Simulation summary

With SCAN, we obtain for NaTaN2 [R-3m, rhombohedral] (at 7.5 GPa) a cell volume per atom of 11.2 Å3/atom.
Measurements on CuAlO2 (R-3m) find a volume of 10.04 Å³/atom (diffraction). With PET-OMat-S (machine-learned potential), we obtain for delafossite CuAlO2 [R-3m, rhombohedral] a cell volume per atom of 10.2 Å3/atom.
With HSE06 hybrid DFT, we obtain for Al2Ga2P2NSb [Pmm2, orthorhombic] a cell volume per atom of 19.1 Å3/atom.
With r2SCAN meta-GGA, we obtain for Sc2CSb [P6_3/mmc, hexagonal] a cell volume per atom of 18.0 Å3/atom.
Calculations on 4H-SnS2 (at 6 GPa) with PET-OMAD-S+D3(BJ) (machine-learned potential) yield a cell volume per atom of 19.1 Å3/atom.
With DFT-LDA, we obtain for Pb2Cd2S3Se [R-3m] a cell volume per atom of 22.5 Å3/atom.
With GFN1-xTB (tight binding), we obtain for ordered Ga0.5Al0.5As [R-3m, rhombohedral] a cell volume per atom of 18.0 Å3/atom.
With PET-OMAD-S (machine-learned potential), we obtain for Sc2AuCuGe2 [P3m1] a cell volume per atom of 17.1 Å3/atom.
With HSE12s, we obtain for TiWVC3 [P3m1, trigonal] a cell volume per atom of 9.5 Å3/atom.
Experimentally, NiGe (Pnma) has a volume of 13.40 Å³/atom (diffraction). Calculations on MnP-type NiGe with HSE06 hybrid DFT yield a cell volume per atom of 13.2 Å3/atom.
In experiments on unstrained Ga2O3 (C2/m), the volume is 10.44 Å³/atom (273 K, diffraction). Calculations on monoclinic Ga2O3 (+2% uniaxial strain parallel to [010]) with r2SCAN meta-GGA yield a cell volume per atom of 10.6 Å3/atom.
With PET-OMat-S (machine-learned potential), we obtain for Sc2MoO6 [I-42m, tetragonal] a cell volume per atom of 12.4 Å3/atom.
With r2SCAN+D3(BJ)-ATM, we obtain for Sc4Rh4Te3S [P-43m, cubic] a cell volume per atom of 19.6 Å3/atom.
Calculations on Al5N4 [R-3m, rhombohedral] with r2SCAN+D3(BJ) yield a cell volume per atom of 9.0 Å3/atom.
When LaNbO4 (C2/c) is measured, the volume is 13.85 Å³/atom (diffraction). With PET-OMAD-S (machine-learned potential), we obtain for LaNbO4 [P2/c, monoclinic] a cell volume per atom of 14.0 Å3/atom.
With Stillinger-Weber (force field), we obtain for CdZn2HgSeTe3 [Cm, monoclinic] a cell volume per atom of 29.4 Å3/atom.